Simulation summary

Calculations on TaBeSi [P63/mmc] with DFT-r2SCAN yield a magnetic moment of 0.0 μ_B/atom.
With DFT-r2SCAN, we obtain for La4BiTe3 [Pm-3m] a magnetic moment of 0.0 μ_B/atom.
Calculations on TlNbI3Br2Cl [P1] with vdW-DF-cx yield a magnetic moment of 0.0 μ_B/atom.
Calculations on 2H-vanadium(IV) telluride with r²SCAN+rVV10 yield a magnetic moment of 0.0 μ_B/atom.
With DFT-r2SCAN, we obtain for Cu$_{2}$In$_{9}$N$_{8}$ [I$\bar{4}$m2] a magnetic moment of 0.0 μ_B/atom.
Calculations on DyNiSi [Pnma] with DFT-r2SCAN (remark: 4f moments left out) yield a magnetic moment of 0.0 μ_B/atom. Experiment gives it a saturation moment per atom of 3.033 μB (polycrystal, in a saturating field, 2 K, SQUID magnetization to 50 kOe).
With DFT-r2SCAN, we obtain for V4Mo2Si5 [Ibam] a magnetic moment of 0.0 μ_B/atom.
With DFT-r2SCAN, we obtain for La2Be3SiB4O14 [P1] a magnetic moment of 0.0 μ_B/atom.